L12 AlFe$_3$ by PBEsol => formation energy -0.2 eV/atom [observed: AlFe3 (Fm-3m): formation enthalpy -78 kJ/mol (assessed experimental data)]
magnesium metagermanate (MgGeO$_3$) (space group Cm) by PBEsol => formation energy -2.0 eV/atom [observed: MgGeO3 (phase not stated): formation enthalpy -1208.3 kJ/mol (298 K)]
ordered CdS$_{0.5}$Se$_{0.5}$ (space group P3m1) by PBE+D3(BJ) (remark: doubtful: it includes the strain energy of another functional's geometry) => formation energy -0.6 eV/atom
TaSe$_4$ (space group P4/mcc) by PBEsol (remark: doubtful: it includes the strain energy of another functional's geometry) => formation energy -0.5 eV/atom